First-principles data

With LDA, we obtain for indium nitride (InN) an atomic volume of 15.3 Å^3/atom. Experimentally, InN (P63mc) has a volume of 15.39 Å³/atom (diffraction).
Calculations on LAO (LaAlO3) [#74] (+3.6% biaxial strain in the (001) plane) with r2SCAN+D4 yield a calculated min. direct gap of 4.268 eV. As measured, unstrained LaAlO3 (R-3c) has a band gap of 5.6 eV (single crystal, optical measurement).
Calculations on CuAlTe2 [I-42d] (+2.4% uniaxial strain along [110]) with HSE06 yield a calculated min. direct gap of 1.872 eV. As measured, unstrained CuAlTe2 (I-42d) has a band gap of 2.06 eV.
With PBE+D3(BJ), we obtain for AuI [P42/ncm] (+3% biaxial strain in the (001) plane) an E_strained − E_unstrained of 3.301 meV/atom and an avg. in-plane stress (+ = tension) of 0.509 GPa.
With r²SCAN, we obtain for a sheet of ZnSiS3 (remark: doubtful) a work function of 5.32 eV.
Calculations on cadmium antimonide (CdSb) [#61] (+0.75% biaxial strain in the (001) plane) with LDA yield an E_strained − E_unstrained of 0.740 meV/atom and an avg. in-plane stress (+ = tension) of 0.677 GPa.
With PBE+U, we obtain for Cr2V4O13 [Fmmm] a maximum site-projected spin moment of 2.490 Bohr magnetons.
Calculations on Ca5As3H [#193] (-2% biaxial strain in the (0001) plane) with MACE-MPA-0+D3(BJ) (machine-learned potential) yield an E_strained − E_unstrained of 8.430 meV/atom and an avg. in-plane stress (+ = tension) of -3.099 GPa.
With GW (G0W0 from PBE), we obtain for tetragonal PTO [#99] (+2.4% biaxial strain in the (100) plane) a calculated min. direct gap of 3.929 eV.
With RPBE, we obtain for Ni6FeMn [#65] (+3% biaxial strain in the (001) plane) a net spin moment of 1.26 μ_B/atom.
Calculations on Zr5HfN6 [#187] (+0.75% shear strain between [0001] and [1-100]) with PBEsol yield a N(E) within ~0.4 eV of EF of 0.262 states/eV per atom, an E_strained − E_unstrained of 0.243 meV/atom and a shearing stress of 0.917 GPa.
With WC, we obtain for ZnCdS2 [#156] (+1.5% uniaxial strain along [1-100], other dimensions held) a CBM effective mass of 0.13 mₑ.
Calculations on InBaO2I [#63] with PBE+D4 yield a shear modulus (VRH average) of 15.90 GPa, an isotropic Young's modulus in the Voigt–Reuss–Hill (VRH) scheme of 41.21 GPa, a Poisson's ratio (Voigt–Reuss–Hill average) of 0.296, a speed of sound (longitudinal, polycrystalline) of 3.236 km s⁻¹ and a S-wave velocity of the polycrystalline material of 1.742 km s⁻¹.
Calculations on MnCaN2 [#194] (+1.5% biaxial strain in the (11-20) plane, other dimensions held) with PBE (remark: doubtful) yield a N(E) within ~0.2 eV of EF of 0.100 states/eV per atom and a spin polarisation near the Fermi level of 27.90 %.
With PBE, we obtain for Ta2CrFe3 [Cmcm] a maximum site-projected spin moment of 0.620 Bohr magnetons.
Calculations on Al2BiLaO6 [#121] with MACE-MPA-0 (machine-learned potential) yield a minimum optical phonon frequency ω_min at the Γ point (imaginary modes negative) of -120.5 1/cm.
With PBE, we obtain for a sheet of SnZrS2Se2 (-0.5% biaxial strain in its plane) (remark: doubtful) a work function of 6.18 eV.
Calculations on CrTi2CN2 [#164] (-2.25% biaxial strain in the (11-20) plane) with LDA yield a N(E) within ~0.2 eV of EF of 0.299 states/eV per atom, a spin polarisation near the Fermi level of -18.66 % and a maximum site-projected spin moment of 2.260 Bohr magnetons.
Calculations on BaZrO3 [I4/mcm] (-1.5% uniaxial strain along [001]) with HSE06@PBE yield a calculated min. direct gap of 5.042 eV. Experimentally, unstrained BaZrO3 (cubic perovskite, Pm-3m) has a smallest direct gap of 4.89 eV (UV-visible transmittance).
Calculations on GaIrCu2 [#225] with PET-OMAD-S (machine-learned potential) yield an atomic volume of 12.7 Å^3/atom.
With rev-vdW-DF2, we obtain for MnI2 [P-3m1] (at 4 GPa) (remark: not the ground state) a relative volume variation of -12.47 %.
With HSE03, we obtain for B4 magnesium selenide (+3% biaxial strain in the (11-20) plane) a calculated min. direct gap of 3.164 eV. As measured, unstrained MgSe (zinc blende, F-43m) has a band gap of 4.05 eV (300 K).
With LDA, we obtain for GeSiO4 [#3] (-1.5% uniaxial strain along [001]) a calculated min. direct gap of 4.285 eV.
Calculations on a sheet of WPI (-1.5% biaxial strain in its plane) with PBE yield a minimum optical phonon frequency ω_min at the Γ point (imaginary modes negative) of 87.08 1/cm.